[SevenNet-l3i5 (machine-learned potential)] NbRuCo3Cu3 [P-4m2] (remark: without LO-TO splitting): highest Γ-point phonon frequency = 241 cm^-1
[MACE-MPA-0 (machine-learned potential)] InSn [Cmme], under 1 GPa (remark: doubtful: it relaxed to a cell whose proportions differ from the given one's by over 8%; without LO-TO splitting): highest Γ-point phonon frequency = 106 cm^-1
[PBEsol] α-calcium fluoride, shear strain of +6.75% between the [001] and [110] directions (remark: without LO-TO splitting): highest Γ-point phonon frequency = 327 cm^-1; vs measured: unstrained CaF2 (fluorite, Fm-3m): highest zone-centre phonon 323 cm⁻¹ (single crystal, 300 K, Raman spectroscopy)
[r2SCAN] rocksalt indium(III) nitride [Fm-3m] (remark: without LO-TO splitting): highest Γ-point phonon frequency = 284 cm^-1; vs measured: InN (F-43m): highest zone-centre phonon 457 cm⁻¹ (film, Raman scattering)
[PBEsol] rocksalt scandium monosulfide, (001) in-plane biaxial strain of -1% (remark: without LO-TO splitting): highest Γ-point phonon frequency = 346 cm^-1
[PBE] wurtzite aluminum nitride, -1.5% equibiaxial strain in (0001), other strain components zero (remark: without LO-TO splitting): highest Γ-point phonon frequency = 728 cm^-1; vs measured: AlN (F-43m): highest zone-centre phonon 646 cm⁻¹ (film, infrared spectroscopic ellipsometry)
[PET-MAD-S 1.6 (machine-learned potential)] Ba2Na2CS [P-6m2] (remark: without LO-TO splitting): highest Γ-point phonon frequency = 286 cm^-1
[Tersoff (force field)] ordered Ge0.25Si0.75 [R3m], (0001) in-plane biaxial strain of -1.5% (remark: without LO-TO splitting): highest Γ-point phonon frequency = 536 cm^-1; vs measured: Ge0.25Si0.75 (diamond-type random alloy, Fd-3m): highest zone-centre phonon 502 cm⁻¹ (film, 300 K, Raman scattering)
[PBEsol] Ti2N2O [Cmc21] (remark: without LO-TO splitting): highest Γ-point phonon frequency = 870 cm^-1
[PET-MAD-S 1.6 (machine-learned potential)] TiSiC2 [P3m1] (remark: without LO-TO splitting): highest Γ-point phonon frequency = 785 cm^-1
[RPBE+D4] AlAs [F-43m], on the lattice of AlP (remark: without LO-TO splitting): highest Γ-point phonon frequency = 418 cm^-1; vs measured: unstrained AlAs (zinc blende, F-43m): highest zone-centre phonon 363 cm⁻¹ (Raman)
[rVV10] ordered SnS0.5Se0.5 [Pmn2_1] (remark: without LO-TO splitting): highest Γ-point phonon frequency = 242 cm^-1
[LDA] B1 zirconium mononitride, +2% equibiaxial strain in (001), other strain components zero (remark: without LO-TO splitting): highest Γ-point phonon frequency = 512 cm^-1
[PET-OMAD-S (machine-learned potential)] Ta3Ge2Si [P-3m1] (remark: without LO-TO splitting): highest Γ-point phonon frequency = 404 cm^-1
[PBE] Na4RuPtSb4 [C2/m] (remark: without LO-TO splitting): highest Γ-point phonon frequency = 223 cm^-1
[PBE] L12 zirconium trialuminide (remark: without LO-TO splitting): highest Γ-point phonon frequency = 319 cm^-1
[vdW-DF2] rocksalt lanthanum antimonide [Fm-3m] (remark: without LO-TO splitting): highest Γ-point phonon frequency = 104 cm^-1
[PBE] zincblende cadmium sulphide [F-43m], [111] axis strained uniaxially by -1% (remark: without LO-TO splitting): highest Γ-point phonon frequency = 220 cm^-1; vs measured: CdS (F-43m): highest zone-centre phonon 246 cm⁻¹ (film, 4.1 nm, 100 K, in situ resonant Raman)
[PBEsol] InBeAs [P6_3/mmc] (remark: doubtful; without LO-TO splitting): highest Γ-point phonon frequency = 681 cm^-1
[SevenNet-l3i5 (machine-learned potential)] PbOSe [P2_13] (remark: without LO-TO splitting): highest Γ-point phonon frequency = 295 cm^-1
[BLYP] antimony(III) telluride, 2D sheet (remark: without LO-TO splitting): highest Γ-point phonon frequency = 155 cm^-1
[SevenNet-0 (machine-learned potential)] MgCu3O4 [P3m1] (remark: without LO-TO splitting): highest Γ-point phonon frequency = 522 cm^-1
[PET-OMAD-S (machine-learned potential)] ZrWGe [Ima2] (remark: without LO-TO splitting): highest Γ-point phonon frequency = 299 cm^-1
[PBEsol] rock-salt LuTe [Fm-3m] (remark: without LO-TO splitting): highest Γ-point phonon frequency = 152 cm^-1
[MACE-MPA-0 (machine-learned potential)] Sr2HfPbO6 [C2/m] (remark: without LO-TO splitting): highest Γ-point phonon frequency = 708 cm^-1
[Stillinger-Weber (force field)] WSSe, 2D sheet, isotropic in-plane strain of -0.75% (remark: without LO-TO splitting): highest Γ-point phonon frequency = 482 cm^-1
[MACE-MPA-0 (machine-learned potential)] NaSn3 [Pm-3m] (remark: without LO-TO splitting): highest Γ-point phonon frequency = 151 cm^-1
[LDA] Cu2InGaO4 [P-3m1] (remark: without LO-TO splitting): highest Γ-point phonon frequency = 744 cm^-1
[MACE-MPA-0 (machine-learned potential)] Y2InPb5 [I4/mmm] (remark: without LO-TO splitting): highest Γ-point phonon frequency = 117 cm^-1
[PBE] antifluorite magnesium plumbide, uniaxially strained by +2% along [110], zero transverse strain (remark: without LO-TO splitting): highest Γ-point phonon frequency = 223 cm^-1
[PBEsol] Ba2AlTaO6 [P4/mmm] (remark: without LO-TO splitting): highest Γ-point phonon frequency = 707 cm^-1
[PET-OMat-S (machine-learned potential)] Cu5Cl3Br2 [Immm] (remark: without LO-TO splitting): highest Γ-point phonon frequency = 173 cm^-1